Calculated properties

| Compound | Symmetry | Case | Functional | Volume [Å³/atom] | measured |
|---|---|---|---|---|---|
| cubic Na4H3F | Pm-3m, No. 221 | - | PBEsol | 13.3 | - |
| wurtzite InP | - | - | GFN1-xTB (tight binding) | 26.7 | InP (F-43m): volume = 25.27 Å³/atom (diffraction) |
| Li3Sb | Fm-3m | at 3 GPa | r2SCAN | 16.1 | Li3Sb (Fm-3m) at ambient pressure: volume = 17.64 Å³/atom (diffraction) |
| cubic barium strontium fluoride BaSr3F8 | Pm-3m, No. 221 | - | PET-OMAD-S (machine-learned potential) | 16.8 | - |